Simulation summary

* Ba2Pd2TeSeO12 (C2): HSE06 hybrid DFT mean distance from the Ba site to its 6 nearest neighbours 2.670 Å
* BaCa2CuSnSiO8 (P3, no. 143): DFT (PBEsol) magnetic moment 0.07 μB per atom
* Ni2Co5Cu (Cmmm, no. 65): PBEsol+SOC magnetic moment 1.15 μB per atom
* ordered Hg0.75Zn0.25S0.5Te0.5 (P3m1, no. 156), under biaxial strain of +1.2% in the (0001) plane: DFT-LDA volume 27.6 Å³ per atom
* A15 trivanadium silicide: TM theoretical band gap 0.00 eV; vs measured: band gap 0 eV (a metal, no gap)
* chalcopyrite CuGaTe2 (I-42d), +1.5% uniaxial strain along [100]: DFT (PBEsol) electron effective mass 0.04 electron masses
* MnPtNi2 (P4/mmm, no. 123): HSE03 theoretical band gap 0.00 eV
* PdAg2Sn4 (C2/m): r2SCAN meta-GGA formation energy -0.08 eV per atom